Computed values

## BiSbCl [C2/m]
r²SCAN+SOC results
electronic band gap at the r2SCAN+SOC level: 0.38 eV

## Ca3SbP [C2/m]
r²SCAN+SOC results
electronic band gap at the r2SCAN+SOC level: 0.96 eV

## C2H3AgN6O2 [P21/c]
r²SCAN+SOC results
electronic band gap at the r2SCAN+SOC level: 2.51 eV

## YAB (YAl3(BO3)4)
r²SCAN+SOC results
electronic band gap at the r2SCAN+SOC level: 6.09 eV
experiment: optical gap 7.29 eV (vacuum-ultraviolet transmission cutoff)

## AgCuGa2O4 [P-6m2]
r²SCAN+SOC results
electronic band gap at the r2SCAN+SOC level: 0.60 eV

## AgGaP2O7 [P21/c]
r²SCAN+SOC results
electronic band gap at the r2SCAN+SOC level: 3.46 eV

## TlH5P2O8 [C2/c]
r²SCAN+SOC results
electronic band gap at the r2SCAN+SOC level: 5.32 eV

## BiOF [R-3m]
r²SCAN+SOC results
electronic band gap at the r2SCAN+SOC level: 3.17 eV
experiment: BiOF (P4/nmm): band gap 3.6 eV (approximate value)

## ZnAl2S4 [Fd-3m]
r²SCAN+SOC results
electronic band gap at the r2SCAN+SOC level: 2.90 eV
experiment: band gap 3.42 eV (spinel)

## BaB4Se7 [Pmn2_1]
r²SCAN+SOC results
electronic band gap at the r2SCAN+SOC level: 2.47 eV

## scheelite-type PbMoO4
r²SCAN+SOC results
electronic band gap at the r2SCAN+SOC level: 2.86 eV

## SrLaO2Br [Cmcm]
r²SCAN+SOC results
electronic band gap at the r2SCAN+SOC level: 3.59 eV

## Tl2HgGeSe4 [I-42m]
r²SCAN+SOC results
electronic band gap at the r2SCAN+SOC level: 0.76 eV
experiment: band gap 1.28 eV (tetragonal I-42m, 300 K, optical absorption)

## Tl2Cu2ThTe4 [C2/m]
r²SCAN+SOC results
electronic band gap at the r2SCAN+SOC level: 0.64 eV

## K2Hf(OH)6 [R-3]
r²SCAN+SOC results
electronic band gap at the r2SCAN+SOC level: 5.80 eV

## Sr2GeP2 [P2_1/c]
r²SCAN+SOC results
electronic band gap at the r2SCAN+SOC level: 0.76 eV

## BiSe2 [C2/m]
r²SCAN+SOC results
electronic band gap at the r2SCAN+SOC level: 0.41 eV

## In3AsSe3 [Cm]
r²SCAN+SOC results
electronic band gap at the r2SCAN+SOC level: 0.47 eV

## Y2CF2 [P-3m1]
r²SCAN+SOC results
electronic band gap at the r2SCAN+SOC level: 1.43 eV

## Ra2ZnP2 [Ibam]
r²SCAN+SOC results
electronic band gap at the r2SCAN+SOC level: 0.98 eV

## WSeS [P-3m1]
r²SCAN+SOC results
electronic band gap at the r2SCAN+SOC level: 0.95 eV
experiment: WSeS (P3m1): optical gap 1.9 eV (film, 1 layer, 0 K, photoluminescence)

## CsBiSeS [R3m]
r²SCAN+SOC results
electronic band gap at the r2SCAN+SOC level: 0.98 eV